* Al8P4As3Sb in P3m1: HSE06 volume 22 Å³ per atom
* ZrGeO4 in Cmmm, +3% equibiaxial strain in (001): GAM volume 12 Å³ per atom [expt.: unstrained ZrGeO4 (I41/a): volume 10.41 Å³/atom (diffraction)]
* anatase (TiO2): r²SCAN volume 11 Å³ per atom [expt.: volume 11.37 Å³/atom (298 K, diffraction)]
* Rb2CdF2Cl2 in I4/mmm, at 4.5 GPa: r²SCAN volume 21 Å³ per atom
* γ′-GaSe in R-3m: r2SCAN+D3(BJ) volume 25 Å³ per atom [expt.: GaSe (P63/mmc): volume 24.13 Å³/atom (diffraction)]
* AlB4N5 in I-4m2, -1% uniaxial deformation along [110]: GFN1-xTB (tight binding) volume 7 Å³ per atom
* Cs2SnCl4Br2 in I4/mmm: SCAN0 volume 33 Å³ per atom
* CoPt2 in C2/m: GGA-PBEsol volume 14 Å³ per atom
* NbF4 in I4/mmm: vdW-DF2 volume 14 Å³ per atom
* MgHg2Te3 in Imm2: PET-OMat-S (machine-learned potential) volume 36 Å³ per atom
* AgLiCdSiS4 in I-4: Hartree-Fock volume 24 Å³ per atom
* monoclinic Cu2SnS3, -1% uniaxial deformation along [001]: GGA-PBEsol volume 19 Å³ per atom [expt.: unstrained Cu2SnS3 (Cc): volume 20.11 Å³/atom (diffraction)]
* rock-salt MgSe in Fm-3m, +1.5% biaxial strain in the (110) plane: r²SCAN volume 21 Å³ per atom
* AgIrS2 in R-3m: r²SCAN volume 20 Å³ per atom
* Rh2CuIn3 in Cmmm: r²SCAN volume 17 Å³ per atom
* Pb3O4 in Pbam, -1.5% biaxial strain in the (100) plane: LDA volume 15 Å³ per atom [expt.: unstrained Pb3O4 (P42/mbc): volume 18.20 Å³/atom (293 K, diffraction)]
* AuGeAs in P3m1: GGA-PBEsol volume 19 Å³ per atom
* LaTeI in P4/nmm: PET-OMAD-S (machine-learned potential) volume 34 Å³ per atom
* RbK4F5 in C2/m: GGA-PBEsol volume 19 Å³ per atom
* In2PbBr6 in R3: vdW-DF3-opt2 volume 33 Å³ per atom
* Ta2CoAl3 in R-3m, +1% uniaxial deformation along [11-20]: EAM (force field) (remark: doubtful: it relaxed to a cell whose proportions differ from the given one's by over 8%) volume 16 Å³ per atom
* HfNbWAl9 in Fmm2: PET-OMAD-S (machine-learned potential) volume 16 Å³ per atom
* SnPbSi in P3m1: SevenNet-l3i5 (machine-learned potential) (remark: doubtful: it relaxed to a cell whose proportions differ from the given one's by over 8%) volume 33 Å³ per atom
* Ga4Ge2TeSe in I-4: HSEsol+SOC volume 25 Å³ per atom